Simulation summary

Ag2In2TeS3 (C2) | DFT-r2SCAN | refractive index for light polarized at θ = 63° from z and φ = 180° from x 2.696 | refractive index for light polarized along the b axis 2.716 | refractive index for light polarized at θ = 27° from z and φ = 0° from x 2.758
C2H6N4O4PRb (Fdd2) | DFT-r2SCAN | refractive index for light polarized along the a axis 1.591 | refractive index for light polarized along the b axis 1.657 | refractive index for light polarized along the c axis 1.537
BaGe4O9 (#150) | DFT-r2SCAN | ordinary refractive index 1.807 | refractive index for light polarized along the c axis 1.786 [observed: refractive index 1.797 (at 589 nm, in the basal plane, polarizing microscope), refractive index 1.783 (at 589 nm, along c, polarizing microscope)]
Ca3GeSe4 (Pmm2) | DFT-r2SCAN | refractive index for light polarized along the a axis 3.014 | refractive index for light polarized along the b axis 2.588 | refractive index for light polarized along the c axis 2.750